Simulation summary

| crystal | symmetry | lab value | theory | volume [Å³ per atom] |
|---|---|---|---|---|
| zinc-blende ZnS | F-43m | volume = 20.51 Å³/atom (diffraction) | AM05 | 19.4 |
| filled skutterudite CaFe<sub>4</sub>Sb<sub>12</sub> | - | - | PBE+D3 | 22.0 |
| K2 S5 Sn2 | C2/c | - | r2SCAN+rVV10 | 26.1 |
| H1 I3 O9 Sr1 | P2<sub>1</sub>/c | - | r2SCAN+D3 | 14.6 |
| Ag2 K1 P1 S4 | I-42m | volume = 22.56 Å³/atom (diffraction) | MS2 | 22.6 |
| scheelite-type PWO | - | volume = 14.89 Å³/atom (diffraction) | r2SCAN+rVV10 | 14.8 |
| tellurium tetraiodide | I4<sub>1</sub>/amd | - | HSEsol | 42.9 |
| tausonite (STO) | - | volume = 11.91 Å³/atom (diffraction) | GGA-PBE | 12.2 |
| CdCl2-type cobalt(II) chloride | - | volume = 21.09 Å³/atom (diffraction) | PET-OMATPES (a learned potential that was trained on r2SCAN), at its own relaxed structure and not DFT's | 21.8 |
| tungsten tetrachloride | C2/m | - | r2SCAN+rVV10 | 23.0 |
| As1 K1 Se2 | Cc | As1 K1 Se2 (P1): volume = 30.79 Å³/atom (diffraction) | revTPSS | 32.9 |
| B1 Li1 O3 Sr1 | P2<sub>1</sub>/c | volume = 11.64 Å³/atom (diffraction) | LDA | 11.0 |
| L12 Mn<sub>3</sub>Ir | - | - | vdW-DF2 | 13.5 |
| As2 Cd4 I3 | Pa-3 | volume = 30.46 Å³/atom (diffraction) | optB86b-vdW | 31.0 |
| 2H-tungsten diselenide | P6<sub>3</sub>/mmc | volume = 20.15 Å³/atom (diffraction) | PBE0 | 23.0 |
| Nb3Au | Pm-3n | volume = 17.66 Å³/atom (diffraction) | SCAN | 17.5 |
| Tl2S | R3 | volume = 28.71 Å³/atom (diffraction) | GGA-PBE | 32.9 |
| Ga3 Rh1 | P4<sub>2</sub>/mnm | Ga3 Rh1 (Cmc21): volume = 15.56 Å³/atom (diffraction) | HSE | 17.3 |
| chalcopyrite copper gallium telluride | I-42d | - | GGA-PBEsol | 26.8 |
| calcium tetraborate | P2<sub>1</sub>/c | - | revPBE | 10.7 |
| uranium trisilicide | Pm-3m | volume = 16.44 Å³/atom (diffraction) | BLYP | 17.6 |
| CsCl-type ScPd | - | volume = 17.69 Å³/atom (diffraction) | r2SCAN+D3 | 17.5 |
| manganese distannide | I4/mcm | volume = 19.94 Å³/atom (157 K, diffraction) | r²SCAN | 21.1 |
| Au2 K2 S4 Sn1 | P-1 | volume = 26.85 Å³/atom (diffraction) | r²SCAN | 27.6 |
| AlB2-type zirconium diboride | P6/mmm | volume = 10.18 Å³/atom (diffraction) | HSEsol | 10.0 |
| Ba2 Ga1 Se4 | P2<sub>1</sub>/c | - | HSE | 31.2 |
| rock-salt BaS | Fm-3m | volume = 32.58 Å³/atom (diffraction) | GGA-PBEsol | 31.7 |
| C40 vanadium disilicide | P6<sub>4</sub>22 | volume = 12.82 Å³/atom (diffraction) | MACE-MPA-0 (a learned potential that was trained on PBE), at its own relaxed structure and not DFT's | 12.6 |
| Cd1 Cs2 Se8 Sn3 | P2<sub>1</sub>2<sub>1</sub>2<sub>1</sub> | volume = 33.44 Å³/atom (293 K, diffraction) | r2SCAN+D3 | 33.8 |
| Cd1 Ge2 Na2 Se6 | Cc | volume = 27.11 Å³/atom (296 K, diffraction) | MS2 | 27.6 |
| uranium diarsenide | P4/nmm | volume = 21.15 Å³/atom (diffraction) | optB86b-vdW | 20.8 |
| hP12-WB2 | P63/mmc | volume = 8.91 Å³/atom (diffraction) | AM05 | 9.0 |